According to PET-OMat-S (machine-learned potential), KSrBi (No. 216) has a formation energy of -0.6 eV per atom.
At the LDA level, La₂PtCu (No. 38) (remark: doubtful: it includes the strain energy of another functional's geometry) shows a formation energy of -0.6 eV per atom.
At the r2SCAN level, In₂Al₅N₄As₃ (No. 8) shows a formation energy of -0.6 eV per atom.
According to TM, AuSnBi (No. 216) has a formation energy of -0.1 eV per atom.
At the HSE06 level, NaSnGaF₆ (No. 149) (remark: doubtful: it includes the strain energy of another functional's geometry) shows a formation energy of -2.6 eV per atom.
At the HSE06 level, Rb2BiOF5 (I4mm) shows a formation energy of -2.2 eV per atom.
At the LDA level, Rb₂ZnSe₂ (No. 72) shows a formation energy of -1.0 eV per atom.
According to LDA, L12 PdCu3 (Pm-3m) has a formation energy of -0.1 eV per atom.
As measured, Nb6.5Ni6.5 (alloy, R-3m) has a formation enthalpy of -293.8 kJ/mol (calorimetry). At the PBEsol level, NbNi (No. 123) shows a formation energy of -0.2 eV per atom.
According to SevenNet-l3i5 (machine-learned potential), ordered Cu₂HgSi₀.₅Ge₀.₅S₄ (No. 6) has a formation energy of -0.3 eV per atom.
At the LDA level, Mg₂ZnO₃ (No. 71) shows a formation energy of -2.3 eV per atom.
According to PBEsol, SrCa₂As₂ (No. 164) has a formation energy of -1.2 eV per atom.
At the MACE-MPA-0 (machine-learned potential) level, Mg₃ZrAg₄ (No. 123) shows a formation energy of -0.2 eV per atom.
At the HSE06 level, Ba₂Li₃Ge (No. 166) (remark: doubtful: it relaxed to a cell whose proportions differ from the given one's by over 8%) shows a formation energy of -0.1 eV per atom.
According to HSE06, Ga₃AlAsN₃ (No. 6) has a formation energy of -0.4 eV per atom.
At the AM05 level, NbRuSi (No. 107) shows a formation energy of -0.6 eV per atom.
According to PET-OMAD-S (machine-learned potential), Nb₂CN (No. 36) has a formation energy of -0.8 eV per atom.
At the WC level, Ag₂CdSnS₃Se (No. 8) (remark: doubtful: it includes the strain energy of another functional's geometry) shows a formation energy of -0.3 eV per atom.
At the HSE06 level, NiTaP2 (P63/mmc) shows a formation energy of -0.8 eV per atom.
At the PET-MAD-S 1.6 (machine-learned potential) level, Ga₃AlNAs₃ (No. 25) shows a formation energy of -0.3 eV per atom.
According to PET-MAD-S 1.6 (machine-learned potential), TaNb7AlGaGe2 (P1) has a formation energy of -0.4 eV per atom.
According to HSE06, Li3CeBi2 (P-3m1) has a formation energy of -1.0 eV per atom.
According to PBEsol, ordered In₀.₂₅Al₀.₇₅Sb (No. 8) has a formation energy of -0.1 eV per atom.
At the PET-OMat-S (machine-learned potential) level, Fe3Ge (Pm-3n) shows a formation energy of -0.1 eV per atom.